Calculated properties

| Crystal | Symmetry | Case | experiment | Functional | Remark | Result |
|---|---|---|---|---|---|---|
| BaLaAl2Si2 | P6mm | 1 + 1 superlattice | - | r²SCAN | doubtful: it includes the strain energy of another functional's geometry | heat of formation -0.43 eV per atom |
| zirconium(IV) sulfide | - | isolated sheet, parallel-stacked bilayer with S directly above non-interfacial S | - | PBE+D3(BJ) | - | theoretical E_gap 1.00 eV |
| Bi2SSe2 | - | sheet, two layers, turned 180°, Se over Bi | - | PBEsol+D3(BJ) | - | ionization potential (IP) 5.50 eV |
| Nb3Sb | #223 | - | volume = 18.19 Å³/atom (diffraction) | PW91 | - | cell volume per atom 18.5 A^3/atom |
| molybdenum ditelluride | - | isolated sheet, bilayer, parallel stacking, Te over Mo | - | LDA (VWN) | - | theoretical E_gap 1.02 eV |
| Fe2Pt4CuNi | P4/mmm | 1 + 1 superlattice | - | RPBE | not the ground state | magnetic moment 1.09 Bohr magnetons per atom |
| CrFeC2 | #187 | - | - | GGA-PBE | - | density of states within about 0.4 eV of the Fermi energy 0.699 states/eV per atom; spin polarization near the Fermi level 9.71 % |
| α-beryllium bromide | - | - | volume = 26.77 Å³/atom (diffraction) | PBE+D3(BJ) | - | cell volume per atom 26.3 A^3/atom |